compound & space group & case & theory & remark & result & expt. \\
\hline
MgPd$_8$ & I4/mmm, no. 139 & - & r2SCAN & - & lattice parameter a 8.323 Å; lattice constant c 3.895 Å; mass density 10.78 g cm⁻³; mean nearest-neighbour (NN) spacing 2.758 Å; shortest interatomic distance 2.757 Å & - \\
scheelite-type CaSeO$_4$ & - & neutral V$_{\mathrm{Se}}$ defect, 24-atom simulation cell & rev-vdW-DF2 & - & net magnetic moment of the simulation cell (spin only) 2 Bohr magnetons; largest on-site spin moment 0.461 Bohr magnetons & - \\
MnCoB$_2$ & Pmc2$_1$, no. 26 & - & SevenNet-0 (machine-learned potential) & - & volume per atom 8.0 A^3/atom & - \\
Fe$_2$Ir$_3$ & R$\bar{3}$m, no. 166 & - & PBEsol & without LO-TO splitting & highest-frequency Γ mode without LO–TO splitting 296 cm-1 & - \\
MgTaRuIr & F-43m & Al substituting for Mg, 1 in 8 & BLYP & doubtful: it includes the strain energy of another functional's geometry & substitution energy -0.37 eV & - \\
CaPdRhGe2 & I-4m2 & - & optB88-vdW & - & N(E) within ~0.4 eV of E$_F$ 0.549 states/eV per atom & - \\
Rb2PdSSe & Imm2 & (100) surface, 5.6 Å film & PET-OMAD-S (machine-learned potential) & - & γ$_{surf}$ 0.70 J/m^2 & - \\
Sr2PtH6 & Cmce & (110) surface, 10.3 Å film & optB88-vdW & doubtful: it includes the strain energy of another functional's geometry & γ$_{surf}$ 0.80 J/m^2 & - \\
MgTiO$_3$ & P$\bar{1}$, no. 2 & (100) surface, 15.1-Å-thick slab & HSE06 & - & calculated band-gap energy 5.25 eV & bulk MgTiO3 (R-3): band gap 3.7 eV (298 K) \\
cinnabar (HgS) & - & Na$_{\mathrm{Hg}}$ defect, on 1 of 12 sublattice sites & r²SCAN+rVV10 & - & lattice parameter a 4.083 Å; lattice constant c 9.629 Å; mean dopant–neighbour distance over the 2 closest atoms 2.702 Å; change in average atomic volume -2.881 % & - \\
CaCu$_2$Zn$_3$ & P6/mmm, no. 191 & Y$_{\mathrm{Ca}}$ defect, on 1 of 6 sublattice sites & r²SCAN+SOC & - & N(E) within ~0.4 eV of E$_F$ 0.432 states/eV per atom & - \\
Sc$_4$In$_2$O & I4/mmm, no. 139 & (001) surface, 22.6-Å-thick slab & v2-sregTM & - & calculated band-gap energy 0.00 eV & - \\
Pd$_5$Zn & C2/m, no. 12 & - & PBEsol & - & N(E) within ~0.4 eV of E$_F$ 1.135 states/eV per atom; shear modulus (VRH average) 56.69 GPa; Young's modulus E in the Hill approximation 154.8 GPa; Poisson's ratio (Hill) 0.365; aggregate compressional wave velocity V$_P$ 4.811 km s⁻¹; isotropic aggregate V$_S$ 2.216 km s⁻¹ & - \\
Cu$_2$HgSnSe$_4$ & Amm2, no. 38 & - & PBEsol & - & volume per atom 24.4 A^3/atom & Cu2HgSnSe4 (I-42m): volume 24.25 Å³/atom (diffraction) \\
YTaCo4B4 & P4/mmm & neutral Ta vacancy, 40-atom cell, from the pure elements & rev-vdW-DF2 & doubtful: it includes the strain energy of another functional's geometry & formation energy E$_f$ 3.98 eV & - \\
LaSc$_3$O$_6$ & R3, no. 146 & - & r2SCAN & doubtful & directional harmonic mean hole mass ⟨1/m$_h$*⟩⁻¹ 2.221 m_0 & - \\
Ga3Al2N2As3 & R3m & - & PBEsol & - & ΔE$_f$ -0.22 eV/atom & - \\
InGa3Se3S & - & Si substituting for Ga (next to 1 In, 1 S and 2 Se) in a sheet, 1 in 12 & r²SCAN+rVV10 & doubtful & WF 3.91 eV & - \\
BaMg$_2$Au & - & film, in (001) orientation,, ca. 13 Å thick, in the ordered crystal's own setting & PBEsol & - & N(E) within ~0.2 eV of E$_F$ 0.571 states/eV per atom & - \\
VOF & P41212 & (001) surface, 7.6 Å film & WC & - & WF 3.73 eV & - \\
tetragonal H$_4$NI & - & 2D slab, 1-layer-thick film & r²SCAN+SOC & - & electron affinity (EA) 1.94 eV & - \\
Ti$_6$PtIn & Pm$\bar{3}$, no. 200 & neutral C$_{\mathrm{i}}$ defect, 32-atom simulation cell & HSE06 & - & N(E) within ~0.4 eV of E$_F$ 0.628 states/eV per atom & - \\
α-Si$_3$N$_4$ & P31c, no. 159 & Pd$_{\mathrm{Si}}$ defect (site 1 of 2), on 1 of 12 sublattice sites & HSE06 & - & calculated largest gap near E$_F$ 2.366 eV; calculated gap between the highest occupied and lowest unoccupied levels 1.365 eV & undoped Si3N4 (P31c): optical gap 5.6 eV (powder, diffuse reflectance edge) \\
Ba2AlSiP & P-1 & neutral Ba vacancy (14-fold site), 30-atom cell, from the pure elements & PET-MAD-S 1.6 (machine-learned potential) & - & formation energy E$_f$ 3.95 eV & - \\